Calculated properties

With DFT-PBE, we obtain for Al$_{2}$InGaO$_{6}$ [P-6m2] a computed band gap of 2.07 eV.

Calculations on Sr2NbSnO6 [P4/m] with DFT-r2SCAN yield a computed band gap of 0.00 eV.

When Ag (Fm-3m) is measured, the band gap is 0 eV (a metal, no gap). Calculations on silver [C2/m] with rVV10 yield a computed band gap of 0.00 eV.

Calculations on SnSi$_{3}$ [P3m1] (strained +1.5% in shear between [11-20] and [0001]) with DFT-PBEsol yield a computed band gap of 0.00 eV.

With DFT-PBEsol, we obtain for a two-dimensional structure of iridium oxide (+2% in-plane biaxial strain) a computed band gap of 0.00 eV.

In the lab, SnO (P4/nmm) shows a band gap of 0.7 eV (indirect, optical absorption). With DFT-HSE06, we obtain for tin monoxide [Cmc2$_{1}$] a computed band gap of 2.08 eV.

Calculations on Lu$_{2}$PBi [R-3m] with DFT-PBEsol yield a computed band gap of 0.00 eV.

With GW (G0W0@PBEsol), we obtain for Zn$_{2}$SSe [P-4m2] a computed band gap of 2.37 eV.

Calculations on BaSr$_{2}$Ti$_{3}$O$_{9}$ [P-3m1] (biaxially strained by +2% in the (11-20) plane, cell otherwise fixed) with DFT-HSE06 yield a computed band gap of 3.17 eV.

With HSE06@PBE, we obtain for Ga$_{3}$P$_{2}$As [Cc] (-2% biaxial strain parallel to (001)) a computed band gap of 1.95 eV.

Calculations on In$_{4}$GaP$_{2}$Sb$_{3}$ [R3m] (+1.6% uniaxial strain parallel to [0001]) with PBE+D3(BJ) yield a computed band gap of 0.00 eV.

Measurements on In0.5Ga0.5N (alloy, wurtzite, P63mc) find a band gap of 1.75 eV (film, 295 K, optical absorption). With HSE06@PBE, we obtain for InGaN$_{2}$ [P-4m2] (strained +3.6% in shear between [110] and [001]) a computed band gap of 1.31 eV.

Calculations on hexagonal GST124 [R-3m] with B3LYP yield a computed band gap of 1.02 eV.

With DFT (LDA), we obtain for BaPbZr$_{2}$O$_{6}$ [Pmm2] a computed band gap of 3.39 eV.

Calculations on Cd$_{2}$ZnS$_{3}$ [P3m1] with rSCAN yield a computed band gap of 1.59 eV.

With DFT-PBEsol, we obtain for a two-dimensional structure of aluminum nitride a computed band gap of 2.98 eV.

With HSE06@PBE, we obtain for a sheet of WMoS4 a computed band gap of 2.40 eV.

Calculations on Ge$_{2}$SnTiO$_{6}$ [P4/mmm] with mBJ yield a computed band gap of 2.55 eV.

Calculations on WReO6 [Pmma] (+3% uniaxial strain along [100]) with DFT-r2SCAN yield a computed band gap of 0.00 eV.

With DFT (LDA), we obtain for CuGe$_{2}$SnO$_{5}$ [P3m1] (+1.5% biaxial strain parallel to (0001)) a computed band gap of 0.00 eV.

With mBJ, we obtain for NaMgAs [P4/nmm] (-1% uniaxial strain parallel to [100]) a computed band gap of 2.34 eV.

Calculations on Al$_{4}$Te$_{2}$SeS [P3m1] (+2% uniaxial strain parallel to [1-100]) with GW (G0W0@PBE) yield a computed band gap of 1.55 eV.

Experiment gives BAs (cubic (zinc blende), F-43m) a band gap of 1.82 eV (single crystal, 300 K, UV-visible absorption). With DFT (LDA), we obtain for boron arsenide [P-6m2] a computed band gap of 0.44 eV.

With PBE0, we obtain for Y2Al3BN6 [Cm] a computed band gap of 4.00 eV.